Simulation summary

WMoTe<sub>4</sub> (space group P2<sub>1</sub>/m), +1.2% uniaxial strain along [100]
functional: PBE+D3(BJ)
volume per atom: 24.4 Å^3/atom

4H-SiC, +4.5% biaxial strain in the (0001) plane
functional: Tersoff (force field)
volume per atom: 11.2 Å^3/atom
measured: unstrained SiC (R3m): volume = 10.33 Å³/atom (diffraction)

Fe<sub>4</sub>N (space group Pm-3m), -0.5% uniaxial strain along [001]
functional: DFT (PBE)
remark: doubtful
volume per atom: 10.9 Å^3/atom
measured: unstrained Fe4N (P-43m): volume = 10.89 Å³/atom (diffraction)

Ta<sub>3</sub>Pt<sub>3</sub>Ge<sub>2</sub>Si (space group P-6)
functional: MACE-MPA-0 (machine-learned potential)
volume per atom: 15.9 Å^3/atom

pyrochlore Y<sub>2</sub>Ge<sub>2</sub>O<sub>7</sub> (space group Fd-3m), +2.4% uniaxial strain along [111]
functional: DFT (PBE)
volume per atom: 11.6 Å^3/atom
measured: unstrained Y2Ge2O7 (P43212): volume = 13.01 Å³/atom (295 K, diffraction)

In<sub>2</sub>SbBi (space group P4mm), +0.75% biaxial strain in the (001) plane
functional: PBE+D3(BJ)
volume per atom: 28.6 Å^3/atom

Hf<sub>5</sub>ZrN<sub>6</sub> (space group P2/m), +0.5% uniaxial strain along [010]
functional: PET-MAD-S 1.6 (machine-learned potential)
volume per atom: 11.7 Å^3/atom

Sn<sub>2</sub>FeH<sub>6</sub> (space group Fm-3m)
functional: DFT (PBE)
volume per atom: 10.4 Å^3/atom